DFT results

ZrPtGe2 [Pmn21]
functional: GGA-PBE
N(E) within ~0.2 eV of E$_{F}$: 0.391 states/eV per atom

rutile manganese(II) fluoride(001) surface [No. 136], 9.9 Å film
functional: GGA-PBEsol
remark: not the ground state
surface energy per unit area: 0.58 J/m²

cadmium silicon arsenide, (11$\bar{2}$0)-oriented film, about 8 Å thick (on the ordered crystal's own axes), with Bi for the outermost As
functional: PBE+D3(BJ)
conduction band minimum below the vacuum level: 4.16 eV

monoclinic GeO$_{4}$Sn [No. 4]
functional: GGA-PBE
remark: doubtful
unit-cell parameter a: 5.231 angstrom
lattice parameter b: 4.926 angstrom

Cu₆As₂P₃Br₃ [R3], neutral Br-on-As antisite (site 2 of 2), 28-atom cell
functional: GGA-PBE
calculated largest energy gap near the Fermi level: 0.610 eV
calculated HOMO-LUMO gap: 0.000 eV

tetragonal Ga$_{2}$Nb$_{3}$ [No. 127]
functional: GGA-PBE
E$_{form}$: -0.36 eV/atom

cubic MnZn(110) surface [No. 221], 12.7 Å film
functional: LDA
remark: not the ground state
workfunction: 4.53 eV

orthorhombic NTiZr(100) surface [No. 31], 6.4 Å film
functional: r²SCAN
remark: doubtful: it includes the strain energy of another functional's geometry
surface energy per unit area: 2.37 J/m²

trigonal MoS$_{3}$SeW [No. 156], Fe-on-Mo substitution ($\mathrm{Fe_{Mo}}$), 1 in 4
functional: PET-OMat-S (machine-learned potential)
remark: doubtful: it includes the strain energy of another functional's geometry
energy of substitution: 2.10 eV

orthorhombic Ge$_{3}$Ta$_{5}$ [No. 69], neutral missing Ta atom ($\mathrm{v_{Ta}}$) (4-fold site), 32-atom cell, Ta-rich
functional: GGA-PBEsol
E$_{form}$: 1.65 eV

monoclinic Al$_{5}$Cu$_{4}$Fe(010) surface [No. 12], 6.0 Å film
functional: GGA-PBEsol
magnetic moment per atom: 0.18 μB/atom

rutile titanium dioxide(001) surface, 7.4 Å film
functional: PBE+U
calculated band-gap energy: 1.97 eV
experiment: bulk TiO2 (rutile, P42/mnm): band gap 3.03 eV

tetragonal IrRu [No. 123]
functional: GGA-PBEsol
N(E) within ~0.2 eV of E$_{F}$: 0.935 states/eV per atom
mean Fermi velocity ⟨v$_{F}$⟩: 6.663 10⁵ m/s

hcp zinc(10$\bar{1}$0) surface [No. 194], 6.8 Å film
functional: RPBE
workfunction: 4.13 eV
experiment: Zn (P63/mmc): work function 4.28 eV (contact potential)

monoclinic Al$_{3}$Ga$_{5}$In$_{2}$N$_{10}$ [No. 6]
functional: GGA-PBEsol
remark: doubtful
hole eff. mass (directional harmonic avg.): 0.498 m₀

orthorhombic AlGaNP [No. 31]
functional: MACE-MPA-0 (machine-learned potential)
bulk modulus B: 87 GPa

monoclinic AlSi$_{2}$SnY$_{2}$(010) surface [No. 12], 6.2 Å film
functional: GGA-PBEsol
average nearest-neighbour interatomic distance: 2.739 angstrom
distance between the top and bottom atomic planes of the slab: 4.449 angstrom
shortest interatomic distance: 2.533 angstrom

monoclinic Pb$_{6}$SSe$_{3}$Te$_{2}$ [No. 6], neutral antisite S on the Pb sublattice ($\mathrm{S_{Pb}}$) (site 2 of 6), 24-atom cell, from the pure elements
functional: GGA-PBE
remark: doubtful: it includes the strain energy of another functional's geometry
E$_{form}$: 2.35 eV

hexagonal MoSe$_{4}$W [No. 187], Bi-on-W substitution ($\mathrm{Bi_{W}}$), under +2.4% of biaxial strain in the (0001) plane, 1 in 4
functional: r2SCAN+rVV10
remark: doubtful: it includes the strain energy of another functional's geometry
energy of substitution: 5.05 eV

Na2Te, (110) film, about 8 Å thick
functional: r²SCAN
ionisation energy: 4.76 eV

monoclinic AlInN$_{5}$Sc$_{3}$ [No. 10]
functional: GGA-PBE
remark: doubtful: it includes the strain energy of another functional's geometry
E$_{form}$: -1.44 eV/atom

γ-indium monoselenide, two-dimensional structure, 2 layers
functional: PBE+D3(BJ)
conduction band minimum below the vacuum level: 4.61 eV
experiment: InSe (layered, R3m): electron affinity 4.45 eV (few layers)

monoclinic N$_{2}$TiZr [No. 12], Hf-on-Zr substitution ($\mathrm{Hf_{Zr}}$) (site 2 of 2), 16.7% Hf
functional: LDA
N(E) within ~0.4 eV of E$_{F}$: 0.394 states/eV per atom

RuRhGa2 [Fm-3m], (110) surface, 8.5 Å film
functional: GGA-PBE
N(E) within ~0.2 eV of E$_{F}$: 0.577 states/eV per atom